{"compound": "Co2N", "space_group": "Pnnm, No. 58", "method": "r2SCAN+rVV10", "average volume per atom [Å³/atom]": 8.8, "observed": "volume 9.52 Å³/atom (diffraction)"}
{"compound": "Ag2PbSeTe2", "space_group": "Cmc21, No. 36", "method": "HISS", "average volume per atom [Å³/atom]": 32.4}